compound  symmetry  theory  remark  net spin moment [μB/atom]  experiment
HfGeS4  #62  HSEsol  -  0.0  -
ZnSc9N10  #164  r2SCAN  -  0.0  -
Sc4Ge2O4Te  #15  r2SCAN  -  0.0  -
RbK7Ta8O24  Pm-3m  r2SCAN  -  0.0  -
Y3AgCuAuTe6  #156  HSE06  -  0.0  -
AlHf5N8  #216  r2SCAN  the magnetic order is undecided  0.1  -
BaSr4MgSiTe4  #129  r2SCAN  -  0.0  -
Sc11Rh4Al9  #65  r2SCAN  -  0.0  -
Li5Mg2AlP4  #121  r2SCAN  -  0.0  -
ZnSbAsO4  Pbam  r2SCAN+rVV10  -  0.0  -
scandium nickel borocarbide  #139  r2SCAN  -  0.0  -
rock-salt dysprosium monobismuthide  -  r2SCAN+rVV10  4f moments left out  0.0  -
HgPt2Se3  #164  r2SCAN+rVV10  -  0.0  -
FeNi2  #71  r2SCAN  -  1.4  FeNi2 (alloy, Fm-3m): saturation moment per atom = 1.444 μB (2 K, SQUID)
TlAgPa2N4  P-3m1  r2SCAN  -  0.0  -
CoCuAl3  P-3m1  r2SCAN  -  0.0  -